First-principles data

DFT-PBE predicts that a neutral Se vacancy (site 3 of 5) in Cd₈Se₅Te₃ (Cm, No. 8) (32-atom supercell, elemental reference states) (remark: doubtful: it includes the strain energy of another functional's geometry) has a formation energy of 2.08 eV.
DFT-r2SCAN predicts that a neutral Si vacancy in SrAg2Si2 (I4/mmm) (25-atom cell) has an average displacement of first-nearest-neighbor atoms away from the defect site of 0.132 Å and a largest displacement magnitude among host-lattice atoms of 0.156 Å.
RPBE gives SnWO₅ (Pmc2₁, No. 26) a volume per atom of 13.9 Å³ per atom.
DFT-PBE predicts that a (110) slab of TaNb₃ (Fm3̄m, No. 225) (11.7 Å thick film) has a DOS within ~0.2 eV of EF of 1.449 states/eV per atom.
When Ta2O5 (Pmmm) is measured, the volume is 12.73 Å³/atom (diffraction). MACE-MPA-0 (machine-learned potential) predicts that Ta2O5 (Cmmm) has a volume per atom of 14.2 Å³ per atom.
r2SCAN+rVV10 predicts that neutral antisite Li on the Zr sublattice in Li₂ZrRh₄Bi (R3̄m, No. 166) (32-atom host supercell) has a DOS within ~0.4 eV of EF of 0.379 states/eV per atom.
MACE-MPA-0 (machine-learned potential) predicts that La₂GaAl₂As (Imm2, No. 44) has a Hill shear modulus of 40.71 GPa and a Hill Young's modulus EH of 102.0 GPa.
DFT-PBEsol predicts that a (101̄0) slab of wurtzite AlP (16.8 Å thick film) has a VBM depth below vacuum of 5.58 eV.
PBE+D3 predicts that In at the Sn position in SnSiO₄ (Cmmm, No. 65) (sublattice concentration 1/8) has a calculated max. energy gap near EF of 2.006 eV and a calculated E_LUMO − E_HOMO of 0.000 eV.
DFT-PBEsol predicts that an isolated sheet of AlGa₅Se₃S₃ has a unit cell dimension a of 9.794 Å, a cell length b of 11.04 Å and a z_max − z_min of the atomic positions of 3.114 Å.
DFT-r2SCAN gives a neutral B vacancy (site 2 of 4) in WFe₂B₃ (Amm2, No. 38) (36-atom host supercell) a DOS within ~0.4 eV of EF of 0.443 states/eV per atom, a DOS spin polarization near EF of -20.10 %, a net spin magnetization integrated over the cell of 25.45 μB and a max. atomic spin moment ms of 2.190 μB.
DFT-PBEsol gives a (112̄0) slab of InGaSb₂ (P3m1, No. 156) (4.5 Å thick film) a VBM depth below vacuum of 5.12 eV.
DFT-r2SCAN predicts that CuSeS (Pmn2₁, No. 31) (remark: doubtful: it includes the strain energy of another functional's geometry) has an alloy formation enthalpy from the Pnnm parent compounds CuS₂ and CuSe₂ of 15.01 meV/atom.
DFT (LDA) predicts that Ca8BiSb3O2 (Amm2) has a hole conductivity effective mass (directional harmonic mean) of 0.232 m0 and an alloy formation enthalpy from the I4/mmm parent compounds Ca₄Sb₂O and Ca₄Bi₂O of 0.618 meV/atom.
r2SCAN+D4 predicts that an isolated sheet of MgCdI₄ (C2/m, No. 12) (2L) has an E_vac − E_CBM of 3.83 eV.
optB88-vdW predicts that Sb substituting for Se in WMoSeTe3 (P3m1) (1 in 4) has a calculated max. energy gap near EF of 0.334 eV and a calculated E_LUMO − E_HOMO of 0.000 eV.